First-principles data

| Crystal | Space group | Case | measured | Theory | Remark | Result |
|---|---|---|---|---|---|---|
| HfZrGeTiO8 | I-4 | - | - | PBEsol | - | bulk modulus K 220 GPa |
| Al1 La1 O3 | I4/mcm, #140 | -1% uniaxial strain parallel to [001] | unstrained Al1 La1 O3 (Pm-3m): volume = 11.08 Å³/atom (diffraction) | PET-MAD-S 1.6 (machine-learned potential) | - | mean atomic volume 10.7 Å³/atom |
| BaTaO3 | Pm-3m | - | - | SCAN | doubtful | average DOS within approximately ±0.2 eV of the Fermi level 0.230 states/eV per atom |
| As1 In4 P2 Sb1 | P-4m2, #115 | - | - | PBEsol | - | min. optical phonon freq. at Γ (imag. as negative) 37.93 cm-1 |
| beta-BiF3 | - | - | BiF3 (Fm-3m): volume = 12.09 Å³/atom (295 K, diffraction) | PET-OMAD-S (machine-learned potential) | - | mean atomic volume 13.3 Å³/atom |
| WMoO6 | P21 | +3% uniaxial strain along [010] | - | PBEsol | - | mean atomic volume 14.0 Å³/atom |
| SrMgGe | F-43m | - | - | LDA | doubtful | average electron effective mass 0.47 m0 |
| ordered WS1.75Se0.25 | P3m1, #156 | -1% uniaxial strain parallel to [11-20] | - | GFN1-xTB (tight binding) | doubtful: it relaxed to a cell whose proportions differ from the given one's by over 8% | directionally averaged hole effective mass (harmonic mean) 0.777 m0; energy difference ΔE with respect to the unstrained lattice 1.080 meV atom⁻¹; uniaxial stress (tension positive) -2.034 GPa |
| Bi2 O6 Sr1 Ti1 | R32, #155 | - | - | LAK | - | directionally averaged hole effective mass (harmonic mean) 0.595 m0 |
| Ba1 Ge1 | Cmcm, #63 | +1% uniaxial strain parallel to [100] | - | PBE | - | average DOS within approximately ±0.2 eV of the Fermi level 0.329 states/eV per atom; average electron speed at the Fermi level 3.559 10⁵ m/s; energy difference ΔE with respect to the unstrained lattice 0.474 meV atom⁻¹; uniaxial stress (tension positive) 0.504 GPa |
| RbO4Cl | F-43m | - | - | HSE06 | - | calculated electronic band gap 6.98 eV |
| Co6 Nb1 W1 | P-6m2, #187 | AFM, alternating (0001) planes | - | PBE | - | magnetic moment per atom 0.00 μB per atom |